HSE06 hybrid DFT run on CeTh3O8 (space group R-3m) finished: calculated minimum direct band gap = 3.74 eV, calculated energy gap including spin-orbit interaction = 3.53 eV, density ρ = 9.43 g/cm³, energy relative to the most stable decomposition products = 7 meV/atom
HSE06 hybrid DFT run on CdTiNb₂O₈ (space group P2, #3) finished: calculated minimum direct band gap = 4.12 eV, calculated energy gap including spin-orbit interaction = 4.05 eV
HSE06 hybrid DFT run on Sc2Si2O7 (space group P21/c) finished: calculated minimum direct band gap = 6.69 eV
HSE06 hybrid DFT run on Ruddlesden-Popper Ba₂ZrO₄ (space group I4/mmm, #139) finished: calculated minimum direct band gap = 4.78 eV
HSE06 hybrid DFT run on BaSi₆ON₈ (space group Imm2, #44) finished: calculated minimum direct band gap = 5.72 eV, calculated energy gap including spin-orbit interaction = 5.62 eV
r2SCAN meta-GGA run on moganite (SiO₂) finished: calculated minimum direct band gap = 6.77 eV; vs measured: SiO2 (P42/mnm): optical gap = 8.75 eV (single crystal, 290 K, optical absorption threshold)
r2SCANh run on In₂V₂O₇ (space group C2/m, #12) finished: calculated minimum direct band gap = 1.43 eV, density ρ = 5.07 g/cm³, energy relative to the most stable decomposition products = 28 meV/atom
HSE06 hybrid DFT run on Eu₂H₃I (space group P3̄m1, #164) finished: calculated minimum direct band gap = 1.68 eV